## hexagonal As1 Rh1 Ti1 (#189)
DFT (PBEsol) results
bulk modulus K: 198 GPa

## cubic Al1 Fe1 Mn1 Ti1 (#216)
DFT (PBEsol) results
bulk modulus K: 189 GPa

## monoclinic Co2 Nb3 Si4 Ta1 (#5)
r2SCAN meta-GGA results
bulk modulus K: 227 GPa

## monoclinic Al1 Ga1 Ge2 O7 (#9)
SevenNet-l3i5 (machine-learned potential) results
bulk modulus K: 100 GPa

## cubic Al1 Ir1 Mg1 Rh1 (#216)
PET-OMat-S (machine-learned potential) results
bulk modulus K: 171 GPa

## Pb3SnS2Se2 (P4/mmm)
PET-OMat-S (machine-learned potential) results
bulk modulus K: 49 GPa

## tetragonal Ag1 As1 Li1 Mn1 Te4 (#82)
PET-OMat-S (machine-learned potential) results
bulk modulus K: 30 GPa

## hexagonal Au6 In1 Sb1 (#187)
DFT (PBEsol) results
bulk modulus K: 131 GPa

## rhombohedral F3 Ga1 (#166)
DFT (PBEsol) results
remark: doubtful: two programs disagree under PBEsol
bulk modulus K: 120 GPa
lab value: F3 Ga1 (R-3c): bulk modulus = 28 GPa (powder, angle-dispersive X-ray diffraction up to 10 GPa)

## triclinic Ir1 Rh5 Sn8 (#2)
SevenNet-0 (machine-learned potential) results
bulk modulus K: 119 GPa

## tetragonal Ba1 P1 Ru1 (#129)
PET-MAD-S 1.6 (machine-learned potential) results
bulk modulus K: 36 GPa

## monoclinic P3 Sb1 Sn2 Zn2 (#5)
PET-MAD-S 1.6 (machine-learned potential) results
bulk modulus K: 61 GPa

## trigonal O2 Sr1 Zn1 (#152)
MACE-MPA-0 (machine-learned potential) results
bulk modulus K: 88 GPa

## In2SiS (P-4m2)
PET-OMAD-S+D3(BJ) (machine-learned potential) results
bulk modulus K: 54 GPa

## Nb2MoWSe8 (Pmm2)
r²SCAN+D3(BJ) results
bulk modulus K: 50 GPa

## monoclinic Bi3 Hf2 Sb3 (#8)
DFT (PBEsol) results
bulk modulus K: 75 GPa

## tetragonal Al6 Cu3 Ni2 Pt1 (#107)
r2SCAN meta-GGA results
bulk modulus K: 159 GPa

## triclinic As1 B5 P2 Sb2 (#1)
HSE03 results
bulk modulus K: 138 GPa

## cubic At1 Fr1 (#221)
PET-MAD-S 1.6 (machine-learned potential) results
bulk modulus K: 6 GPa

## orthorhombic Ni1 Rh1 Ta5 V1 (#25)
r2SCAN meta-GGA results
bulk modulus K: 223 GPa

## tetragonal Al2 Nb1 Ni1 (#119)
PET-OMat-S (machine-learned potential) results
bulk modulus K: 135 GPa

## Zr4Cu4AlGa3 (P-43m)
r2SCAN meta-GGA results
bulk modulus K: 121 GPa

## CaVB4 (P6/mmm)
PET-MAD-S 1.6 (machine-learned potential) results
bulk modulus K: 172 GPa

## tetragonal Co3 Ni1 Pt4 (#139)
EAM (force field) results
bulk modulus K: 230 GPa

## orthorhombic Ba5 O14 Sr1 Ti4 (#38)
rigid-ion Morse (force field) results
bulk modulus K: 122 GPa

## monoclinic Cu1 Nb10 Rh1 (#12)
r2SCAN meta-GGA results
bulk modulus K: 184 GPa

## SrYPb6 (Fm-3m)
DFT (PBEsol) results
bulk modulus K: 49 GPa

## orthorhombic Ga2 N4 Sn1 Zn1 (#25)
DFT (PBEsol) results
bulk modulus K: 161 GPa

## orthorhombic Br1 Ca2 Cl1 F1 H1 (#24)
SevenNet-0+D3(BJ) (machine-learned potential) results
remark: doubtful: it relaxed to a cell whose proportions differ from the given one's by over 8%
bulk modulus K: 45 GPa

## orthorhombic Al2 Ni3 Pt3 (#69)
EAM (force field) results
remark: doubtful: it relaxed to a cell whose proportions differ from the given one's by over 8%
bulk modulus K: 173 GPa

## tetragonal Al4 Sc1 Y3 (#123)
PET-OMat-S (machine-learned potential) results
bulk modulus K: 67 GPa

## MgHf3N (Cmcm)
DFT (PBEsol) results
bulk modulus K: 121 GPa